Simulation summary

AgRhF4 (No. 65)
functional: r2SCAN+D3(BJ)
lowest optical phonon frequency at Γ (imaginary shown as negative): -33.23 cm-1

LiVPd2 (P4/mmm)
functional: WC
near-Fermi-level density of states (DOS, window half-width ≈ 0.2 eV): 0.832 states/eV per atom
average electron speed at the Fermi level: 3.585 10⁵ m/s

GaB3N2P2 (No. 44)
functional: GFN1-xTB (tight binding)
V/N: 13 Å3/atom

NbRu5Si4 (No. 123)
functional: PBEsol
calculated energy band gap: 0.0 eV

Ba2PtO4 (No. 55)
functional: TASK
mh* (harmonic average over directions): 2.511 m_e

Ba2LaNbO6 (R-3)
functional: r²SCAN
lowest optical phonon frequency at Γ (imaginary shown as negative): 29.54 cm-1
⟨ε∞⟩: 4.487
long-wavelength index of refraction (isotropic average): 2.118
birefringence (ne − no): -0.025

YWN3 (P21/m)
functional: HSE06
calculated energy band gap: 2.3 eV

zinc-blende CuI
functional: r²SCAN
E_form: -0.3 eV per atom
experiment: formation enthalpy -67.8 kJ/mol, or -0.351 eV/atom (298.15 K)

TaSi3C4 (No. 160)
functional: mBEEF
V/N: 11 Å3/atom

RuCoPbO6 (No. 149), P = 8 GPa
functional: PBEsol+DMFT
max. long-lived d moment (PM state): 2.290 Bohr magnetons
instantaneous d-shell moment (maximum over sites): 2.628 Bohr magnetons

spinel Ni2GeO4, -2% (001) biaxial strain
functional: PET-OMat-S (machine-learned potential)
V/N: 10 Å3/atom

AgInTe2 (No. 160)
functional: PET-OMAD-S (machine-learned potential)
lowest optical phonon frequency at Γ (imaginary shown as negative): 23.20 cm-1

InCuSn (No. 216)
functional: HSE06
near-Fermi-level density of states (DOS, window half-width ≈ 0.2 eV): 0.322 states/eV per atom
average electron speed at the Fermi level: 13.16 10⁵ m/s
shear modulus (VRH average): 24.88 GPa
VRH-averaged elastic modulus E: 66.10 GPa
elastic tensor component C11: 100.5 GPa
elastic tensor component C12: 46.16 GPa

CaYPd4Mg2 (No. 187)
functional: PBEsol
ρ(300 K): 12 μΩ·cm

CaZn4O5 (No. 139)
functional: r²SCAN
V/N: 11 Å3/atom

Al6N2P2SbAs (P1)
functional: r²SCAN
V/N: 18 Å3/atom

BP (No. 187), -1% [1-100] uniaxial strain
functional: rVV10
calculated energy band gap: 0.7 eV
experiment: unstrained BP (zinc blende, F-43m): band gap 2.0 eV

Cu6InSn (No. 187)
functional: HSE06
calculated energy band gap: 0.0 eV

Pb2Sn2HgS5 (No. 8)
functional: RS-DDH+SOC
calculated energy band gap: 0.7 eV

Ti5Pb (P2/m)
functional: HISS
V/N: 18 Å3/atom

SnSiO4 (No. 17)
functional: HSE12
calculated Eg^dir: 5.338 eV

WPtCuZn (No. 216)
functional: GAM
V/N: 15 Å3/atom

HgSnBiP (No. 24)
functional: PBEsol
E_form: 0.1 eV per atom

KNbS2 (No. 194)
functional: r²SCAN
V/N: 20 Å3/atom
experiment: volume 19.65 Å³/atom (diffraction)